Calculated properties

compound & space group & system & theory & volume [Å³/atom] & observed \\
\hline
SrCaY₂Au₄Zn₄ & C2/m & +2.4% isotropic strain within the (001) plane & MACE-MPA-0 (machine-learned potential) & 24 & - \\
alpha-B & R-3m & -2.4% biaxial strain in the (0001) plane & DFT-PBEsol & 7 & unstrained B (R-3m): volume = 7.32 Å³/atom (diffraction) \\